compound; symmetry; case; theory; mean atomic volume [Å3/atom]; experimental value
Zr2VCN; C2, #5; -; r²SCAN+SOC; 13.2; -
CsRbHgO2; I4mm, #107; -; r²SCAN; 26.7; -
BaMg3Te4; Pm-3m; -; PBEsol+D3; 30.9; -
Ca2Cu4Te3Se; Cm, #8; -; SevenNet-l3i5 (machine-learned potential); 23.2; -
IrPdGeSi; Pmn21, #31; -; BEEF-vdW; 15.6; -
Sc2HfAu2; P-3m1, #164; -; r²SCAN; 22.0; -
BaPtN; P42/mmc, #131; -; MACE-MPA-0 (machine-learned potential); 21.2; -
InScB2N4; I-42m, #121; -; BEEF-vdW; 9.9; -
ordered Mg0.5Hg0.5Se; Pmn21, #31; -; PBEsol; 25.2; -
KAgSe; P4/nmm; -; PET-OMAD-S (machine-learned potential); 25.1; volume 25.84 Å³/atom (diffraction)
Cs2CaMgAs2; P-4m2, #115; -; r²SCAN; 34.0; -
LiSr2AgAs2; P-6m2; -; r²SCAN; 24.4; -
RhGaS; Pmn21, #31; -; r²SCAN; 16.2; -
Ag2Hg2Sc2TeS5; P1; -; HSE06; 26.3; -
FeTaO4; I-4m2; -1.2% biaxial strain in the (001) plane; PET-OMat-S (machine-learned potential); 12.7; -
BaCuAuF6; C2, #5; -; HSE03; 17.0; -
ordered AlP0.5As0.5; P-4m2, #115; -; r²SCAN; 21.6; -
Mg2Si2PSbAs2; C2, #5; biaxial ε∥ = -1.5%, (001) plane; MACE-MPA-0 (machine-learned potential); 24.2; -
TiSi2C3; P3m1, #156; pressurized to 5 GPa; PBEsol; 10.9; -
SnSi2; Imma, #74; biaxial ε∥ = -0.75%, (001) plane; r²SCAN; 24.1; -
CaSn4; I4/mmm, #139; -; PBEsol; 29.6; -
MgAuZn2Se4; I-42m; -; r²SCAN+SOC; 24.2; -
ordered GaP0.25As0.75; P-4m2, #115; -; PBEsol; 22.0; -
Pb3S2Se; Immm, #71; -; PET-MAD-S 1.6 (machine-learned potential); 27.7; -